Simulation summary

Within r2SCAN meta-GGA, GaAl2N3 (space group I4/mmm, no. 139) (+1.6% biaxial strain in the (001) plane) is found to have an atomic volume of 8.8 A^3/atom.
molybdenum trioxide-II (+1.5% uniaxial strain along [001]) was studied in rVV10, where its atomic volume equals 13.1 A^3/atom. As measured, unstrained MoO3 (Pnma) has a volume of 12.68 Å³/atom (diffraction).
Within PET-OMAD-S (machine-learned potential), InAlO2 (space group P63/mmc) is found to have an atomic volume of 11.8 A^3/atom.
Within vdW-DF3-opt1, Ir3NiSi2 (space group P-4m2, no. 115) is found to have an atomic volume of 14.2 A^3/atom.